First-principles data

We ran hybrid DFT (HSE06) on Zr6FeSe2 (space group P-62m) and found that its volume is 19.1 Å³/atom. When AuSc<sub>2</sub>Hf (space group P4/mmm) is calculated with BEEF-vdW, the volume is 21.6 Å³/atom. We ran PET-MAD-S 1.6 (machine-learned potential) on AuPtAg<sub>4</sub> (space group P-3m1) (2:2 superlattice) and found that its volume is 17.0 Å³/atom. We ran DFT (r2SCAN) on GaKOS (space group Pmm2) and found that its volume is 20.5 Å³/atom. We ran hybrid DFT (HSE06) on Cu<sub>4</sub>RhTi (space group F-43m) and found that its volume is 12.7 Å³/atom. When Pd<sub>3</sub>Co<sub>4</sub>Fe (space group I4/mmm) is calculated with EAM (force field), the volume is 12.8 Å³/atom. When C15 Cr<sub>2</sub>Hf is calculated with DFT (r2SCAN), the volume is 14.6 Å³/atom. When A15 Nb3Sn (space group Pm-3n) is calculated with PET-OMat-S (machine-learned potential), the volume is 18.9 Å³/atom. As measured, it has a volume of 18.33 Å³/atom (diffraction). When Ta<sub>2</sub>MoHfO<sub>8</sub> (space group P2/m) (1:1 superlattice) is calculated with rev-vdW-DF2, the volume is 12.9 Å³/atom. We ran hybrid DFT (HSE06) on VNbZr<sub>2</sub>C<sub>2</sub>N<sub>2</sub> (space group P2/m) (2:2 superlattice) and found that its volume is 11.0 Å³/atom. When CdCaO<sub>2</sub> (space group P4/nmm) (2:2 superlattice) is calculated with DFT-PBEsol, the volume is 13.2 Å³/atom. When SrCuP (space group P-6m2) is calculated with optB86b-vdW, the volume is 20.6 Å³/atom. When BiYO<sub>3</sub> (space group P3m1) (1:1 superlattice) is calculated with hybrid DFT (HSE06), the volume is 14.5 Å³/atom. We ran DFT (r2SCAN) on CuLaBaS<sub>3</sub> (space group P2<sub>1</sub>/m) and found that its volume is 26.4 Å³/atom. We ran PET-MAD-S 1.6 (machine-learned potential) on In4SeS (space group R3m) (1 + 1 superlattice) and found that its volume is 26.9 Å³/atom. When NbCrN (space group P4/nmm) is calculated with DFT (r2SCAN), the volume is 11.1 Å³/atom. Experiment gives NbCrN (P4/nmm) a volume of 11.36 Å³/atom (diffraction).